In3Ga2As3Sb2 (#160) by DFT (PBEsol) → lowest zone-center optical phonon frequency (negative if imaginary) 24.87 cm⁻¹
Sr2ZrTiO6 (#87) by DFT (PBEsol) → cell parameter a 5.605 angstrom, c-axis length 8.071 angstrom, volumetric mass density 5.374 g/cm^3, average nearest-neighbor distance 2.094 angstrom, separation of the closest pair of atoms 1.956 angstrom
rock-salt YSb (Fm-3m) by DFT (PBE) → cell volume per atom 29.9 A^3/atom [lab value: volume 29.28 Å³/atom (diffraction)]
B20 manganese monosilicide (#198) by DFT (PBEsol) → cell volume per atom 11.2 A^3/atom [lab value: volume 11.82 Å³/atom (diffraction)]
Hf2Zr2N3 (R3m), W substituting for Hf (6-fold site), 1 in 8 by DFT (PBE) (remark: doubtful) → electronic density of states near the Fermi level (within about 0.4 eV) 0.492 states/eV per atom
rock-salt YN (Fm-3m), (001) surface, 12.3 Å film by HSE06@PBE → calculated min. direct gap 1.356 eV [lab value: bulk YN (Fm-3m): smallest direct gap 1.45 eV (powder, optical absorption edge)]
BaCl2, (110) film, about 10 Å thick, with Pb for the outermost Ba by PBEsol+D3(BJ) → electron affinity χ 3.36 eV
GaBN2(11-20) surface (#156), 8.6 Å film by DFT (LDA) → ionization potential 5.51 eV